Computed values

| Compound | Symmetry | System | Theory | Remark | Volume [Å3/atom] | measured |
|---|---|---|---|---|---|---|
| cubic Si3N4 | - | - | DFT (PBEsol) | - | 8.3 | Si3N4 (P63/m): volume = 10.39 Å³/atom (150 K, diffraction) |
| Al2Nb3Hf3C4 | P-3m1, #164 | uniaxially strained by -1.5% along [0001] | DFT (PBE) | - | 14.3 | - |
| Zn2SrN2 | P-3m1, #164 | - | DFT (PBEsol) | - | 13.2 | - |
| Al2CoIr | P4/mmm, #123 | - | SevenNet-l3i5 (machine-learned potential) | - | 12.5 | - |
| CoMn | R-3m, #166 | uniaxially strained by +1% along [11-20] | DFT (PBE) | - | 10.6 | - |
| ZrSnSr2O6 | Fm-3m, #225 | - | SevenNet-0+D3(BJ) (machine-learned potential) | - | 14.1 | - |
| Bi2PbTe4 | I-4m2, #119 | at 3 gigapascals | PET-MAD-S 1.6 (machine-learned potential) | - | 34.1 | - |
| NiPt2CoFe4 | Cm, #8 | biaxially strained by -2.25% in the (001) plane | DFT (PBEsol) | - | 11.9 | - |
| rock-salt GeSe | Fm-3m, #225 | at 2 gigapascals | r2SCAN meta-GGA | - | 21.5 | GeSe (Pnma) at ambient pressure: volume = 22.57 Å³/atom (diffraction) |
| fluorite-type Sn2Pt | Fm-3m, #225 | - | AM05 | - | 22.3 | volume = 22.19 Å³/atom (diffraction) |
| InF | Fm-3m | - | r²SCAN+rVV10 | - | 20.1 | - |
| Y2MgTe4 | P-6m2, #187 | - | MACE-MPA-0 (machine-learned potential) | - | 41.0 | - |
| InGa5P2As4 | Pm | - | PET-OMAD-S (machine-learned potential) | - | 22.7 | - |
| SnGeSi | P3m1, #156 | - | optB88-vdW | - | 26.8 | - |
| ordered Sn0.25Ge0.75Se | R3m, #160 | - | SevenNet-l3i5 (machine-learned potential) | - | 25.6 | - |
| TaZrHfO6 | P3m1, #156 | - | DFT (PBE) | - | 10.8 | - |
| ordered Sn0.25Ge0.125Si0.625 | Pm, #6 | biaxially strained by +3% in the (100) plane | DFT-LDA | - | 24.2 | - |
| YAg2 | Fd-3m, #227 | - | DFT-LDA | - | 19.8 | - |
| Ni2Pt3Fe | Pmmm, #47 | biaxially strained by +0.5% in the (001) plane | PET-OMat-S (machine-learned potential) | - | 13.6 | - |
| cubic BAs | - | - | DFT-LDA | - | 13.2 | volume = 13.63 Å³/atom (diffraction) |
| MnCdTe2 | P4/mmm, #123 | - | DFT (PBE) | not the ground state | 26.8 | - |
| ordered Mg0.5Zn0.5Se0.5Te0.5 | Pmm2, #25 | biaxially strained by +1% in the (001) plane | DFT (PBEsol) | - | 27.4 | - |
| Pb3HfTi2O9 | Cmmm | - | DFT (PBEsol) | - | 12.7 | - |
| Ti2HfSr3O9 | P4/mmm, #123 | at 16 gigapascals | DFT (PBE) | - | 11.9 | - |